Ba2ZrS4 (I4/mmm): calculated and measured properties

Lattice constant a: calculated: PBEsol 4.927 Å; r2SCAN 4.982 Å; r2SCAN+rVV10 4.959 Å; PBE0 4.971 Å; BLYP 5.073 Å; PBE 4.996 Å; optB88-vdW 4.972 Å; BEEF-vdW 5.003 Å; revPBE+D3 4.933 Å; LDA 4.883 Å; vdW-DF2 5.075 Å; PBE+D3 4.941 Å; HSE06 4.972 Å; rev-vdW-DF2 4.952 Å | experiment: 4.854 Å (single crystal, 100 K, single-crystal X-ray diffraction)
Lattice constant c: calculated: BEEF-vdW 15.91 Å; rVV10 15.87 Å; PBE+D3 15.66 Å; B3LYP 15.98 Å; HSE06 15.74 Å; PBE 15.81 Å; r2SCAN+D4 15.78 Å; LDA 15.44 Å; vdW-DF3-opt2 15.69 Å; PBEsol 15.57 Å; PBE0 15.75 Å; revPBE+D3 15.66 Å; optB88-vdW 15.78 Å; r2SCANh 15.8 Å | experiment: 15.911 Å (single crystal, 100 K, single-crystal X-ray diffraction); 15.964 Å (powder); 16.023 Å (powder X-ray diffraction)